Computed values

We ran revTPSS on zinc-blende SiGe (F-43m) (at 2 GPa) and found that its volume is 21 Å³ per atom.
We ran rev-vdW-DF2 on MnCl2 (C2/m) and found that its volume is 22 Å³ per atom.
We ran PBE+U on Gd2Pd3Ge2 (Pmma, #51) and found that its volume is 20 Å³ per atom.
We ran GFN1-xTB (tight binding) on indium nitride (uniaxial strain ε = -0.75% along [1-100]) and found that its volume is 17 Å³ per atom. As measured, unstrained InN (P63mc) has a volume of 15.39 Å³/atom (diffraction).
We ran PET-OMat-S (machine-learned potential) on MgZn4Se5 (R3m, #160) and found that its volume is 24 Å³ per atom.
When wurtzite InAs (P63mc) is calculated with revPBE, the volume is 31 Å³ per atom. In experiments on InAs (F-43m), the volume is 27.79 Å³/atom (diffraction).
We ran PBEsol on bismuth (P4/nmm, #129) and found that its volume is 33 Å³ per atom. Experiment gives Bi (R-3m) a volume of 35.07 Å³/atom (78 K, diffraction).
When vanadium dioxide (Fm-3m, #225) is calculated with PBE, the volume is 9 Å³ per atom. Measurements on VO2 (P21/c) find a volume of 9.79 Å³/atom (diffraction).
When Ti3NbCo12 (Cmmm, #65) (under 10 GPa pressure) is calculated with LAK, the volume is 11 Å³ per atom.
When Ge9Si (R3m) is calculated with PET-OMAD-S (machine-learned potential), the volume is 22 Å³ per atom.
We ran PBE on GaInAsSb (R3m, #160) and found that its volume is 30 Å³ per atom.
We ran CHGNet 0.3.0 (machine-learned potential) on Mo (Im-3m) and found that its volume is 16 Å³ per atom. Experimentally, it has a volume of 15.57 Å³/atom (diffraction).
When NaCuO (P4/mmm, #123) is calculated with PBE, the volume is 15 Å³ per atom. Measurements on NaCuO (I4/m) find a volume of 15.31 Å³/atom (diffraction).
We ran RPBE+D3 on Al4SeS3 (P-3m1, #164) (ordered, space group P-3m1, 17% unlike pairs) and found that its volume is 23 Å³ per atom.
When PtSeTe (P-3m1, #164) (ordered, space group P-3m1, 25% unlike pairs) is calculated with r2SCAN+D3(BJ), the volume is 23 Å³ per atom.
We ran PBEsol on Au2Al (P63/mmc, #194) and found that its volume is 16 Å³ per atom.